{"formula": "rhombohedral Co2Be3", "sg": "No. 166", "xc": "r2SCAN", "remark": "the magnetic order is undecided", "largest site-resolved magnetic moment [μ_B]": 1.07, "volume magnetization μ0M [T]": 0.52, "abs(P(EF)) [%]": 47, "energy advantage of parallel spin alignment over the best alternative arrangement [meV per magnetic atom]": 0.2}
{"formula": "orthorhombic KLiCuF5", "sg": "No. 38", "xc": "HSE06", "largest site-resolved magnetic moment [μ_B]": 1.27, "volume magnetization μ0M [T]": 0.00}
{"formula": "rhombohedral LaCrF6", "sg": "No. 148", "xc": "PBEsol", "remark": "the magnetic order is undecided", "largest site-resolved magnetic moment [μ_B]": 2.32, "volume magnetization μ0M [T]": 0.00, "energy advantage of parallel spin alignment over the best alternative arrangement [meV per magnetic atom]": 0.0}
{"formula": "α-manganese(II) telluride", "expt.": "ordered moment = 5 μB (NiAs type, for Mn)", "xc": "HSE06", "largest site-resolved magnetic moment [μ_B]": 4.53, "volume magnetization μ0M [T]": 0.00, "energy advantage of parallel spin alignment over the best alternative arrangement [meV per magnetic atom]": -100}
{"formula": "ScTi2NbB4", "sg": "Pmm2", "xc": "r2SCAN", "remark": "the magnetic order is undecided", "largest site-resolved magnetic moment [μ_B]": 0.49, "volume magnetization μ0M [T]": 0.16, "abs(P(EF)) [%]": 24, "energy advantage of parallel spin alignment over the best alternative arrangement [meV per magnetic atom]": 2}
{"formula": "CoF3", "sg": "R-3c", "expt.": "ordered moment = 4.4 μB (for Co, 4.2 K)", "xc": "r2SCAN", "largest site-resolved magnetic moment [μ_B]": 3.01, "volume magnetization μ0M [T]": 0.00}
{"formula": "orthorhombic WS4", "sg": "No. 47", "xc": "r²SCAN+rVV10", "largest site-resolved magnetic moment [μ_B]": 0.75, "volume magnetization μ0M [T]": 0.00, "energy advantage of parallel spin alignment over the best alternative arrangement [meV per magnetic atom]": -133}
{"formula": "PaZn2Al2", "sg": "I4/mmm", "xc": "r2SCAN", "largest site-resolved magnetic moment [μ_B]": 0.91, "volume magnetization μ0M [T]": 0.15, "abs(P(EF)) [%]": 46, "energy advantage of parallel spin alignment over the best alternative arrangement [meV per magnetic atom]": 5}
{"formula": "tetragonal MgMn2H", "sg": "No. 119", "xc": "r2SCAN", "largest site-resolved magnetic moment [μ_B]": 3.16, "volume magnetization μ0M [T]": 1.63, "abs(P(EF)) [%]": 26, "energy advantage of parallel spin alignment over the best alternative arrangement [meV per magnetic atom]": 12}
{"formula": "tetragonal Rb2CuF6", "sg": "No. 139", "xc": "r2SCAN", "largest site-resolved magnetic moment [μ_B]": 0.52}
{"formula": "tetragonal LuCo4B4", "sg": "No. 86", "xc": "r2SCAN", "remark": "the magnetic order is undecided", "largest site-resolved magnetic moment [μ_B]": 0.27, "volume magnetization μ0M [T]": 0.00, "abs(P(EF)) [%]": 0.0, "energy advantage of parallel spin alignment over the best alternative arrangement [meV per magnetic atom]": -1.2}
{"formula": "tetragonal TiSiS", "sg": "No. 139", "xc": "r2SCAN", "remark": "the magnetic order is undecided", "largest site-resolved magnetic moment [μ_B]": 0.11, "volume magnetization μ0M [T]": 0.03, "abs(P(EF)) [%]": 31, "energy advantage of parallel spin alignment over the best alternative arrangement [meV per magnetic atom]": 0.0}
{"formula": "tetragonal Ti3SnH2", "sg": "No. 131", "xc": "r2SCAN", "remark": "the magnetic order is undecided", "largest site-resolved magnetic moment [μ_B]": 0.22, "volume magnetization μ0M [T]": 0.20, "abs(P(EF)) [%]": 21, "energy advantage of parallel spin alignment over the best alternative arrangement [meV per magnetic atom]": 4}
{"formula": "hexagonal SrAgSn", "sg": "No. 194", "xc": "r2SCAN", "largest site-resolved magnetic moment [μ_B]": 0.12, "volume magnetization μ0M [T]": 0.07, "abs(P(EF)) [%]": 25}
{"formula": "orthorhombic Ba3Cd", "sg": "No. 63", "xc": "r2SCAN", "largest site-resolved magnetic moment [μ_B]": 0.22, "volume magnetization μ0M [T]": 0.04, "abs(P(EF)) [%]": 27}
{"formula": "filled skutterudite CeRu4P12", "xc": "r2SCAN", "largest site-resolved magnetic moment [μ_B]": 0.69}
{"formula": "Rb2Cr3Se4", "sg": "Cm", "xc": "r²SCAN+rVV10", "remark": "the magnetic order is undecided", "largest site-resolved magnetic moment [μ_B]": 3.32, "volume magnetization μ0M [T]": 0.00, "energy advantage of parallel spin alignment over the best alternative arrangement [meV per magnetic atom]": -149}
{"formula": "cubic AgTcO3", "sg": "No. 221", "xc": "r2SCAN", "largest site-resolved magnetic moment [μ_B]": 0.69, "volume magnetization μ0M [T]": 0.00, "abs(P(EF)) [%]": 0.0, "energy advantage of parallel spin alignment over the best alternative arrangement [meV per magnetic atom]": -49}
{"formula": "cubic Li17Sr6Si7", "sg": "No. 225", "xc": "r2SCAN", "largest site-resolved magnetic moment [μ_B]": 0.30, "volume magnetization μ0M [T]": 0.02, "abs(P(EF)) [%]": 94, "energy advantage of parallel spin alignment over the best alternative arrangement [meV per magnetic atom]": 12}
{"formula": "monoclinic AuCrS4", "sg": "No. 10", "xc": "r2SCAN", "largest site-resolved magnetic moment [μ_B]": 2.69, "volume magnetization μ0M [T]": 0.00, "energy advantage of parallel spin alignment over the best alternative arrangement [meV per magnetic atom]": -24}
{"formula": "SrTc2P2", "sg": "I4/mmm", "xc": "r2SCAN", "largest site-resolved magnetic moment [μ_B]": 0.33, "volume magnetization μ0M [T]": 0.11, "abs(P(EF)) [%]": 27, "energy advantage of parallel spin alignment over the best alternative arrangement [meV per magnetic atom]": 10}
{"formula": "tetragonal Li8Y", "sg": "No. 139", "xc": "r2SCAN", "remark": "the magnetic order is undecided", "largest site-resolved magnetic moment [μ_B]": 0.20, "volume magnetization μ0M [T]": 0.00, "abs(P(EF)) [%]": 0.0, "energy advantage of parallel spin alignment over the best alternative arrangement [meV per magnetic atom]": -3}
{"formula": "tetragonal chromium sulfur bromide (CrSBr)", "sg": "No. 109", "expt.": "CrSBr (Pmmn): ordered moment = 3.09 μB (for Cr, at 1.8 K, by neutron diffraction, on a powder); CrSBr (orthorhombic layered van der Waals, Pmmn): saturation moment per atom = 0.9167 μB (single crystal, in a saturating field, magnetization)", "xc": "r²SCAN+rVV10", "largest site-resolved magnetic moment [μ_B]": 2.80, "volume magnetization μ0M [T]": 0.55, "energy advantage of parallel spin alignment over the best alternative arrangement [meV per magnetic atom]": 41}
{"formula": "tetragonal Ti2W5Co", "sg": "No. 123", "xc": "r2SCAN", "remark": "the magnetic order is undecided", "largest site-resolved magnetic moment [μ_B]": 1.32, "volume magnetization μ0M [T]": 0.00, "abs(P(EF)) [%]": 0.0, "energy advantage of parallel spin alignment over the best alternative arrangement [meV per magnetic atom]": -1}
{"formula": "Cs3Mn2GeCl9", "sg": "Amm2", "xc": "r²SCAN+rVV10", "largest site-resolved magnetic moment [μ_B]": 4.39, "volume magnetization μ0M [T]": 0.00, "energy advantage of parallel spin alignment over the best alternative arrangement [meV per magnetic atom]": -47}
{"formula": "BaMn2Sb2", "sg": "I4/mmm", "expt.": "ordered moment = 3.83 μB (for Mn, at 6 K, by neutron diffraction, on a single crystal)", "xc": "r2SCAN", "largest site-resolved magnetic moment [μ_B]": 4.15, "volume magnetization μ0M [T]": 0.00, "energy advantage of parallel spin alignment over the best alternative arrangement [meV per magnetic atom]": -307}
{"formula": "orthorhombic ScIrHCl", "sg": "No. 63", "xc": "r²SCAN+rVV10", "remark": "the magnetic order is undecided", "largest site-resolved magnetic moment [μ_B]": 0.33, "volume magnetization μ0M [T]": 0.17, "abs(P(EF)) [%]": 64, "energy advantage of parallel spin alignment over the best alternative arrangement [meV per magnetic atom]": 0.0}
{"formula": "NbRhP", "sg": "Pnma", "xc": "r²SCANh", "largest site-resolved magnetic moment [μ_B]": 0.09, "volume magnetization μ0M [T]": 0.06}
{"formula": "monoclinic Li3Cu2SbO6", "sg": "No. 15", "xc": "r2SCAN", "largest site-resolved magnetic moment [μ_B]": 0.66, "volume magnetization μ0M [T]": 0.00, "energy advantage of parallel spin alignment over the best alternative arrangement [meV per magnetic atom]": -2}
{"formula": "hexagonal VAlB4", "sg": "No. 191", "xc": "r2SCAN", "largest site-resolved magnetic moment [μ_B]": 0.66, "volume magnetization μ0M [T]": 0.00, "abs(P(EF)) [%]": 0.0, "energy advantage of parallel spin alignment over the best alternative arrangement [meV per magnetic atom]": -20}
{"formula": "rhombohedral Ti4Mo2ZnGe", "sg": "No. 160", "xc": "r2SCAN", "largest site-resolved magnetic moment [μ_B]": 0.77, "volume magnetization μ0M [T]": 0.11, "abs(P(EF)) [%]": 4}
{"formula": "monoclinic LiCo3MoO5", "sg": "No. 15", "xc": "r²SCAN+U", "largest site-resolved magnetic moment [μ_B]": 2.61, "volume magnetization μ0M [T]": 0.00, "energy advantage of parallel spin alignment over the best alternative arrangement [meV per magnetic atom]": -66}